Compound  Space group  Theory  ΔEf [eV/atom]  observed
Cu5Co13O24  I-4m2  r²SCAN+U  -1.1  -
NbSbS3  Pnma  optB86b-vdW  -0.8  -
Na4LiH5  Immm  r²SCAN  -0.3  -
WMn2B2  Cmmm  r²SCAN  -0.3  -
W2CrCu3  P4mm  r²SCAN  0.1  -
LaBiZnO4  Pca2_1  r²SCAN+rVV10  -2.3  -
NaAuHfO3  C2/m  r²SCAN  -2.3  -
Al2MoO6  I4_1/amd  r²SCAN  -2.7  -
ScRhCu2  P2_1/m  r²SCAN  -0.5  -
Mo3Ni3P2S  P-62m  r²SCAN  -0.4  -
NiPt  Pm-3m  GGA-PBEsol  0.0  NiPt (P4/mmm): formation enthalpy -19 kJ/mol (298 K, calorimetry)
Ni3TiO5  R-3m  r²SCAN+U  -1.9  -